Experimentally, bulk CaSi2 (6-layer polytype, R-3m) has a band gap of 0 eV (metallic, no gap). When the (11-20) 6R-CaSi2 surface (5.8 Å film) is calculated with r²SCAN, the calculated bandgap energy is 0.00 eV. When the (001) WGeSi surface (Cmcm) (6.9 Å film) is calculated with GGA-PBEsol, the specific surface energy is 2.17 J/m². We ran r²SCAN on substitutional Y on the Eu site (Y_Eu) in EuCd2As2 (P-3m1) (1 in 6) and found that its density of electronic states g(E) within roughly 0.4 eV on either side of the Fermi level is 0.338 states/eV per atom, its degree of spin polarisation around EF is 58.11 %, its total spin moment per cell is 35.57 μB and its max. atomic spin moment ms is 6.855 μB. We ran PW91 on the (010) In3PAsSb surface (Imm2) (6.5 Å film) and found that its CBM depth below vacuum is 4.56 eV.